## SrCaSn in Pnma
vdW-DF-C09 results
atomic volume: 34 Å^3/atom
experiment: volume = 35.12 Å³/atom (diffraction)

## tetragonal BaMg2Pb2 in P4/nmm, (100) surface plane, film thickness 9.9 Å
DFT-PBEsol results
E_surf: 0.6 J m-2

## monoclinic ZnSeO4 in P2/c, (001) surface plane, film thickness 9.6 Å
HSE06@PBE results
remark: doubtful: the cells may differ in a second way, such as a distortion that only some of them made, so their differences needn't come from the stated change
CBM depth below vacuum: 4.9 eV

## tetragonal Sb2OS2 in P4/nmm, 2D sheet, N = 2 layers
PBE+D3(BJ) results
remark: doubtful: the gap is so narrow that the bands may be crossed or inverted
theoretical Eg^dir: 0.166 eV

## rhombohedral In3GaSbP3 in R3m, neutral antimony-on-gallium antisite defect, 32-atom supercell
DFT-HSE06 results
theoretical maximum gap around the Fermi energy: 0.971 eV
theoretical HOMO-LUMO energy gap ΔEHL: 0.971 eV

## cubic CaMg3Se4 in Pm-3m
SevenNet-0 (machine-learned potential) results
bulk modulus B0: 65 GPa

## rhombohedral Ga2O3 in R-3, (11-20) surface plane, film thickness 5.1 Å
r²SCAN+D4 results
E_surf: 1.5 J m-2

## Cd4Hg2SeSTe4 in C2
PET-MAD-S 1.6 (machine-learned potential) results
transverse sound velocity vt of the polycrystalline aggregate: 1.440 km s⁻¹
Debye temperature from elastic constants: 151.1 K

## monoclinic Si in C2/m, (001) surface plane, H-terminated 11.1 Å slab
DFT-r2SCAN results
ionization potential: 5.2 eV

## Fe3Ge, (111) thin film, ~8 Å thick, outermost Fe replaced by Pt
DFT-PBE results
density of states within about 0.2 eV of the Fermi energy: 0.651 states/eV per atom
spin polarization around the Fermi energy: -70.21 %
maximum atom-resolved spin moment: 2.286 Bohr magnetons

## monoclinic ScInSi2O7 in C2, neutral silicon self-interstitial, 33-atom supercell
DFT-r2SCAN results
maximum change in position of a host atom: 0.664 angstrom

## orthorhombic Fe3Co in Cmmm, (010) surface plane, film thickness 4.0 Å
DFT-PBE results
density of states within about 0.2 eV of the Fermi energy: 0.933 states/eV per atom
spin polarization around the Fermi energy: -48.22 %
maximum atom-resolved spin moment: 2.625 Bohr magnetons